PBEsol gives Cu6Te3Se (space group R3) a bulk modulus of 77 GPa.
MACE-MPA-0 (machine-learned potential) gives Heusler MnCo2Si (space group Fm-3m) a lowest optical phonon at the zone centre (negative if imaginary) of 230.1 cm⁻¹.
revPBE0 gives cubic aluminum antimonide (AlSb) (space group F-43m) a calculated band gap of 2.46 eV. In experiments on it, the band gap is 1.6 eV (zincblende, 0 K).
PET-OMAD-S (machine-learned potential) gives zinc-blende CdS (space group F-43m) (under uniaxial strain of +1% in the [001] direction) an energy relative to the unstrained cell of 0.229 meV/atom and a uniaxial stress, positive in tension of 0.287 GPa.
HSE06 predicts that tetragonal Mg3BN3 (space group P4/mmm) ((001) biaxial strain, ε = -2%) has a calculated band gap of 1.48 eV.
SG4 predicts that orthorhombic Ca5MgGe2O2 (space group Imm2) has a volume of 19.6 Å³/atom.
MACE-MPA-0 (machine-learned potential) predicts that monoclinic ordered Cs0.75Rb0.25O (space group C2) has a formation energy of -1.11 eV/atom.
r2SCAN gives tetragonal yttrium scandium vanadium oxide (YScV2O8) (space group I-4) ((001) biaxial strain, ε = +0.75%) a lattice constant a of 4.979 Å, a lattice constant c of 10.84 Å, a density of 4.497 g/cm³, a mean distance to the nearest neighbour of 1.822 Å, a shortest distance from Sc to its first shell of neighbours of 2.253 Å and a longest distance from Sc to its first shell of neighbours of 2.280 Å.
SG4 predicts that trigonal Sn2Ge7Si3 (space group P3m1) (under +4.5% shear between [1-100] and [11-20]) (remark: without LO-TO splitting) has a highest zone-center phonon frequency of 445 cm-1.
PBEsol predicts that Hf2TiCN2 (space group Imm2) has a longitudinal speed of sound in a polycrystal of 6.801 km/s, a transverse speed of sound in a polycrystal of 4.076 km/s and an elastic Debye temperature of 603.0 K.
r2SCAN+rVV10 gives L12 PtNi3 a net magnetic moment of 0.71 μB/atom. In the lab, it shows a saturation moment per atom of 0.415 μB (Cu3Au type, 0 K, ordered state).
PBEsol predicts that FeCo4Pd (space group P2/m) has a longitudinal speed of sound in a polycrystal of 6.082 km/s, a transverse speed of sound in a polycrystal of 3.225 km/s and an elastic Debye temperature of 476.8 K.
HSE12 predicts that monoclinic barium strontium copper oxide (BaSr2Cu3O6) (space group C2/m) has a calculated band gap of 0.00 eV.
AM05 predicts that hexagonal Ir-Al compound IrAl2 (space group P-62m) has a formation energy of -0.74 eV/atom.
PBEsol gives tetragonal Sc-Ti-Ni-Al compound ScTiNi4Al2 (space group P4/mmm) (lattice parameters set to ScTiCu4Al2 values) a resistivity from phonons at 300 K (in the basal plane) of 34.67 μΩ cm, a resistivity from phonons at 300 K (along c) of 31.60 μΩ cm, an electron-phonon coupling constant λ of 0.542 and an electrons' mean free path at 300 K of 3.664 nm.
OFR2 gives orthorhombic V-Mo compound V3Mo (space group Cmcm) a density of states within about 0.2 eV of the Fermi level of 1.357 states/eV per atom.
OFR2 gives L12 TiPd3 (space group Pm-3m) ((111) biaxial strain, ε = +1.5%) (remark: doubtful: the average over energy may be far from the value at the Fermi level itself, and can even change the other way) a density of states within about 0.2 eV of the Fermi level of 0.521 states/eV per atom.
HSE06 gives hexagonal titanium tantalum aluminum carbide (Ti6TaAlC4) (space group P-6m2) a calculated band gap of 0.00 eV.
HSE06 predicts that tetragonal CuIn3As2Se2 (space group P-4m2) has a calculated smallest direct gap of 0.451 eV.
HISS predicts that tetragonal B2AsN (space group P-4m2) has a volume of 9.3 Å³/atom.
optB86b-vdW predicts that trigonal niobium tungsten vanadium oxide (NbWVO9) (space group P3m1) has a net magnetic moment of 0.00 μB/atom.
B3PW91 predicts that rhombohedral CdInAsS (space group R3m) (under uniaxial strain of +1.5% in the [0001] direction) has a calculated smallest direct gap of 0.980 eV.
r2SCAN predicts that L10 FePt (space group P4/mmm) (at a pressure of 12 GPa) has a net magnetic moment of 1.75 μB/atom. Experimentally, FePt (P4/mmm) at ambient pressure has a net moment of 1.7 μB/atom.
mBEEF gives Ag2PbSeTe2 (space group Cmc21) a formation energy of -0.16 eV/atom.
r2SCAN predicts that rhombohedral Cd3ZnSTe3 (space group R3m) ((11-20) biaxial strain, ε = +1.5%) has a volume of 31.5 Å³/atom.
PBEsol on HSE06 bands+SOC predicts that trigonal ZrSSe (space group P3m1) (at a pressure of 3 GPa) has an electron mobility at 300 K (mean over directions) of 44.47 cm²/(V s), an electron mobility at 300 K (in the basal plane) of 53.62 cm²/(V s), an electron mobility at 300 K (along c) of 26.16 cm²/(V s), a hole mobility at 300 K (mean over directions) of 87.67 cm²/(V s), a hole mobility at 300 K (in the basal plane) of 58.67 cm²/(V s) and a hole mobility at 300 K (along c) of 145.7 cm²/(V s).
PET-OMat-S (machine-learned potential) gives tetragonal Sc-Co-Pd compound Sc5Co4Pd (space group P4/mmm) (remark: without LO-TO splitting) a highest zone-center phonon frequency of 303 cm-1.
r2SCAN predicts that tetragonal beryllium lithium bromide (BeLi2Br4) (space group I-42m) has a volume of 26.3 Å³/atom.
PET-MAD-S 1.6 (machine-learned potential) gives tetragonal Zr-Sc-In-Al compound Zr3ScIn2Al2 (space group I4mm) a formation energy of -0.48 eV/atom.
LDA+SOC gives Fr2NaInF6 (space group Fm-3m) a bulk modulus of 48 GPa.
LDA predicts that orthorhombic Zn-Ag compound Zn3Ag (space group Cmmm) (lattice parameters set to Cd3Ag values) has a lowest optical phonon at the zone centre (negative if imaginary) of 16.50 cm⁻¹.
HSE06 predicts that Mg2ZnCdPt2O8 (space group Imm2) has a lowest optical phonon at the zone centre (negative if imaginary) of 115.3 cm⁻¹.